First-principles data

rock-salt YAs | rSCAN | volume: 25 Å³/atom; vs observed: volume = 24.21 Å³/atom (diffraction)
rhombohedral SnSiGe$_2$ [R3m, No. 160], (10$\bar{1}$0) biaxial strain, ε = +2% | r2SCAN | calculated band gap: 0.0 eV
cubic Mg$_2$Si [Fm$\bar{3}$m, No. 225] | MS2 | lowest optical phonon at the zone centre (negative if imaginary): 262.7 cm⁻¹
orthorhombic HfZr$_4$CN$_4$ [Imm2, No. 44] | PBEsol | energy of formation: -1.8 eV/atom